First-principles data

DFT (LDA) run on thenardite (Na2SO4) [Fddd], (0 1 0) surface plane, 4.9 Å film finished: EA = 1.88 eV
DFT-PBEsol run on ZrGeTe [P4/nmm], (100) surface, 15.5 Å film finished: WF = 4.19 eV
vdW-DF-cx run on trigonal ZnMgSSe [P3m1], neutral antisite Se on the S sublattice (Se_{S}) (site 3 of 3), 48-atom cell, from the pure elements (remark: doubtful: it includes the strain energy of another functional's geometry) finished: ΔE_f = 0.48 eV
MACE-MPA-0 (machine-learned potential) run on Fe6CoNiB8 [Pm] finished: shear modulus (VRH average) = 140.3 GPa, Hill Young's modulus E_H = 354.6 GPa, largest normal-mode wavenumber at the simulation cell's Brillouin-zone center = 704.5 cm^-1, energy relative to the composition-weighted average of Fe3NiB4 and Fe3CoB4 in their Pmn21 forms = 0.500 meV atom⁻¹
DFT-PBEsol run on trigonal SnHfO4 [P-3m1] finished: calculated widest DOS gap near the Fermi level E_F = 2.065 eV, calculated gap between the highest occupied and lowest unoccupied levels = 2.065 eV
rVV10 run on orthorhombic AlCu2Co2 (1 1 0) [Imm2], 8.3 Å film finished: magnetization M = 0.54 μB/atom
DFT-PBE run on rhombohedral AlInMgO4 [R3m], neutral antisite In on the Al sublattice (In_{Al}), 28-atom cell finished: average outward displacement of the defect's nearest neighbors = 0.184 Å, max. displacement of host atoms = 0.203 Å
DFT-PBE run on AgCuF4 [P21/c] finished: atomic volume = 14.1 Å³/atom
DFT-r2SCAN run on tetragonal SnPbO2 [P4mm], two-dimensional crystal, 3 layers (remark: doubtful) finished: E_vac − E_VBM = 1.66 eV
DFT-PBEsol run on Na4TiP2O9 [Cmme], Cd substituting for Na (site 1 of 3), 1 in 8 (remark: doubtful) finished: net spin magnetisation per cell = 0.926 μ_B, maximum atom-resolved spin moment = 0.312 μ_B
HSE06+D3(BJ) run on monoclinic HgMgGeSe4 [C2] (remark: doubtful: it includes the strain energy of another functional's geometry) finished: energy relative to the composition-weighted average of Hg2GeSe4 and Mg2GeSe4 in their I-4 forms = -1.154 meV atom⁻¹
DFT-r2SCAN run on monoclinic Mo2NbTaAs8 [Cm] finished: mean bond length at the Mo site for 11-fold coordination = 2.822 Å
PBE+D3(BJ) run on trigonal Al2GaP2Sb [P3m1], neutral vacant Ga site (Va_{Ga}), 24-atom cell, from the pure elements (remark: doubtful: it includes the strain energy of another functional's geometry) finished: ΔE_f = 3.34 eV
HSE03 run on InGa2Al3N6 [P1] finished: calculated VBM–CBM gap = 3.03 eV
DFT-PBE run on Li3TlTe3 [Pm-3m], Mg substituting for Tl, 1 in 8 finished: unit-cell parameter a = 6.004 Å, mean dopant-site bond length (CN = 6) = 2.940 Å, relative change in mean atomic volume = -0.982 %
DFT-PBEsol run on rhombohedral Al3Ni (11-20) [R-3m], 4.3 Å film finished: WF = 4.16 eV
r2SCAN+rVV10 run on tetragonal Al2Ru (1 0 0) [I4/mmm], 15.6 Å film finished: WF = 4.48 eV
DFT-PBEsol run on orthorhombic SnGeSi (1 0 0) [Imm2], 4.1 Å film, hydrogen-capped finished: nucleus-to-nucleus film thickness excluding hydrogen atoms = 2.135 Å, minimum pair distance r_min (H atoms omitted) = 2.378 Å
PBE0@PBE run on hexagonal GaS, two-dimensional crystal, 1 layer finished: E_vac − E_VBM = 7.10 eV [observed: GaS (P63/mmc): ionisation energy 6.5 eV (ultraviolet photoemission in ultrahigh vacuum)]
DFT-PBEsol run on ScCu3In2O6 [C2/m], neutral In interstitial, 36-atom cell, from the pure elements finished: ΔE_f = 2.51 eV
DFT (LDA) run on Mg2SSe [R3m], Sb substituting for Mg (next to 3 S and 1 Se), 1 in 14 finished: net spin magnetisation per cell = 1 μ_B, maximum atom-resolved spin moment = 0.245 μ_B
DFT-HSE06 run on zinc-blende SiGe (1 1 0) [F-43m], 15.8 Å film, hydrogen-capped finished: E_vac − E_VBM = 4.83 eV
DFT-HSE06 run on Hf2S3Se, sheet finished: EA = 4.80 eV
HSE06@PBE run on tetragonal γ-AlLiO2 (0 0 1), 4.7 Å film finished: calculated VBM–CBM gap = 5.12 eV
DFT-PBEsol run on Ge3N4 [I-43d], neutral Ge interstitial, 28-atom cell finished: max. displacement of host atoms = 1.127 Å
DFT-PBEsol run on orthorhombic NiPtCoMn [Pmm2] finished: atomic volume = 12.3 Å³/atom
AM05 run on monoclinic Si5PC2 [Cm], far pair finished: electronic DOS in a window of about ±0.4 eV centered on the Fermi energy = 0.182 states/eV per atom
TPSS run on wurtzite AlN [P63mc], (10-10) surface, 13.5 Å film finished: EA = 2.82 eV [observed: AlN (wurtzite, P63mc): electron affinity 1.9 eV (298 K)]
DFT-PBEsol run on trigonal BiInAuNi2 (11-20) [P3m1], 6.5 Å film finished: WF = 4.53 eV
DFT-PBE run on InGaO3 [Cm], F substituting for O (next to 2 Ga), 1 in 18 finished: substitutional energy = -0.29 eV
DFT-r2SCAN run on orthorhombic VTiSi4 (0 1 0) [Amm2], 7.0 Å film finished: surface formation energy = 1.89 J m⁻²
DFT-PBE run on hcp Lu (11-20), 5.3 Å film finished: electronic DOS in a window of about ±0.2 eV centered on the Fermi energy = 1.911 states/eV per atom